At the HSEsol level, a (110)-oriented slab of SrTcO3 (approximately 10 Å thick, indexed in the ordered unit cell, with S on the outermost O sites) shows a calculated Eg of 1.2 eV.

At the DFT-HSE06 level, Y4ScCu5 (space group P4/mmm) shows a calculated Eg of 0.0 eV.

According to DFT (LDA), the (010) facet of MgZn2S3 (space group Imm2) (5.8 Å thick layer) (remark: doubtful: the result may owe much to the strain of another method's geometry) has a calculated Eg of 2.6 eV.

According to optB88-vdW, the (001) facet of TiNb2 (space group I4/mmm) (9.6 Å thick layer) has a calculated Eg of 0.0 eV.

According to TPSS, the (001) surface of MgB4 (space group Pnma) (3.7 Å film) has a calculated Eg of 0.0 eV.

At the DFT-HSE06 level, Cs2K2ZnBi2 (space group R-3m) shows a calculated Eg of 0.9 eV.

In experiments on bulk Co (P63/mmc), the band gap is 0 eV (a metal, no gap). According to TM, the (10-11) facet of Co (cobalt) (space group P6/mmm) (9.8 Å thick layer) has a calculated Eg of 0.0 eV.

At the HSE12s level, BaMgAg (space group Pnma) shows a calculated Eg of 0.0 eV.